Formula; Space group; Case; Theory; Remark; Result; experiment
FeCoNiB3; Cm; neutral Ni vacancy (site 1 of 2), 36-atom cell; N12; -; "electronic DOS in a window of about ±0.4 eV centered on the Fermi energy 0.501 states/eV per atom; spin polarization around the Fermi energy -4.21 %; total spin moment ms of the cell 4.719 μ_B; highest spin magnetic moment among all atomic sites 0.968 μ_B"; -
Ni₂AgCuAl₆; No. 156; neutral vacancy on the Ni sublattice (site 1 of 2), 40 atoms per supercell; HISS; -; electronic DOS in a window of about ±0.4 eV centered on the Fermi energy 0.162 states/eV per atom; -
monoclinic barium orthotitanate; -; -; r²SCAN+rVV10; doubtful: it includes the strain energy of another functional's geometry; formation energy -3.35 eV/atom; formation enthalpy = -2243 kJ/mol
Li₆AgPdGa₄Al₆; No. 189; -; optB88-vdW; -; electronic DOS in a window of about ±0.4 eV centered on the Fermi energy 0.284 states/eV per atom; -
Cu₃ZnAl₂; No. 74; -; PET-OMAD-S (machine-learned potential); without LO-TO splitting; highest phonon wavenumber at q = 0 (without LO–TO splitting) 338 cm^-1; -
Ba₃Zn₄Ga₂; No. 12; neutral vacancy on the Zn sublattice (next to 2 Ga and 1 Zn), 27 atoms per supercell; DFT-PBEsol; -; electronic DOS in a window of about ±0.4 eV centered on the Fermi energy 0.884 states/eV per atom; -
ordered Cd₀.₅Zn₀.₅S₀.₅Se₀.₅ (0 1 0) surface; No. 6; 18.1 Å thin film; DFT-PBEsol; -; IP 5.71 eV; -
CrAl₂; No. 63; neutral vacancy on the Cr sublattice, supercell of 48 atoms, under chromium-rich conditions; AM05; doubtful: it includes the strain energy of another functional's geometry; formation enthalpy 1.12 eV; -
BaGa₂Se₄; No. 66; Se-site I (site 1 of 2), site fraction 1/16; PBEsol+D3; doubtful: it includes the strain energy of another functional's geometry; substitution energy E_sub 0.97 eV; -
Ba₂AuSb (1 1 0) surface; No. 225; 14.3 Å thin film; r²SCAN+D3(BJ); -; CBM depth below vacuum 2.45 eV; -
WPtAu (1 0 1) surface; No. 129; 8.1 Å thin film; hybrid DFT (HSE06); -; electronic DOS in a window of about ±0.2 eV centered on the Fermi energy 0.491 states/eV per atom; -
Sr₂PdAl; No. 160; -; DFT (r2SCAN); -; electronic DOS in a window of about ±0.4 eV centered on the Fermi energy 0.840 states/eV per atom; -
SnGe₂Si₄; No. 1; Sn-site As (next to 1 Ge, 1 Si and 2 Sn), site fraction 1/4; DFT (r2SCAN); -; electronic DOS in a window of about ±0.4 eV centered on the Fermi energy 0.185 states/eV per atom; -
CsRbNaYCl₆; No. 216; -; DFT (r2SCAN); -; mean atomic volume 30.4 Å³/atom; -
Th3P4-type Pa₃As₄; -; As-site Sb, site fraction 1/16; PET-OMat-S (machine-learned potential); -; substitution energy E_sub 1.14 eV; -
Ca₃Ir₂B; No. 15; -; hybrid DFT (HSE06); -; electronic DOS in a window of about ±0.4 eV centered on the Fermi energy 0.364 states/eV per atom; -
L12 TiPt₃; -; Ti-site Zr, with 25% zirconium; r²SCAN-L; -; electronic DOS in a window of about ±0.4 eV centered on the Fermi energy 0.611 states/eV per atom; -
MgY3Ag4; P4/mmm; neutral Mg vacancy, 32-atom cell; DFT-PBEsol; -; electronic DOS in a window of about ±0.4 eV centered on the Fermi energy 0.762 states/eV per atom; -
Ag₂In₅; No. 139; -; DFT-PBEsol; -; electronic DOS in a window of about ±0.4 eV centered on the Fermi energy 0.394 states/eV per atom; -
TaWMo₂ (1 1 0) surface; No. 123; 9.0 Å thin film; EAM (force field); -; specific surface energy 2.26 J m⁻²; -
W2Ir5Pt; Amm2; neutral W vacancy (site 1 of 2), 32-atom cell; DFT (r2SCAN); -; "mean outward NN displacement Δr around the defect 0.002 Å; maximum host-atom displacement Δr_max 0.045 Å"; -
ordered MnClBr₀.₅I₀.₅; No. 8; neutral vacancy on the Cl sublattice (site 2 of 2), 24 atoms per supercell; hybrid DFT (HSE06); -; "total spin moment ms of the cell 1 μ_B; highest spin magnetic moment among all atomic sites 4.628 μ_B"; -
Cu₈In (1 0 0) surface; No. 139; 3.9 Å thin film; BEEF-vdW; doubtful: it includes the strain energy of another functional's geometry; specific surface energy 1.40 J m⁻²; -
Ti₅Co₄Cu; No. 123; -; DFT (r2SCAN); -; mean atomic volume 13.6 Å³/atom; -